First-principles data

crystal, space group, system, functional, remark, result, experiment
CrB-type strontium monosilicide, -, -, DFT (PBE), -, E_f -0.5 eV/atom, "formation enthalpy = -103.4 kJ/mol (powder, 298 K, Knudsen effusion mass spectrometry and weight loss)"
AsSbSeTe2, -, atomically thin sheet, DFT (PBEsol), doubtful, valence band maximum below the vacuum level 4.8 eV, -
Hf3SiO4, "Imm2, orthorhombic", -, DFT (PBEsol), -, volume per atom 12 Å³/atom, -
CdZnSi2S6, "R3, rhombohedral", -, RPBE, -, computed min. direct gap 1.682 eV, -